Experimentally, Ga0.25Al0.75N (alloy, wurtzite, P63mc) has a band gap of 5.25 eV (film, 300 K, deep-UV photoluminescence). According to GW (G₀W₀@PBE), monoclinic ordered Ga0.25Al0.75N [Pm] ((001) in-plane biaxial strain of +2.25%) has a calculated band gap of 4.6 eV.

At the DFT (PBEsol) level, cubic Mn4CuZnO8 [F-43m] shows a calculated band gap of 0.0 eV.

According to r2SCAN meta-GGA, tetragonal Al4Au4ZrBa [P4mm] (external pressure of 8 GPa) has a calculated band gap of 0.0 eV.

Measurements on ZnS (P63mc) find a band gap of 3.91 eV (2H, 2 K, gap at Gamma). At the r2SCAN meta-GGA level, wurtzite zinc(II) sulfide shows a calculated band gap of 2.8 eV.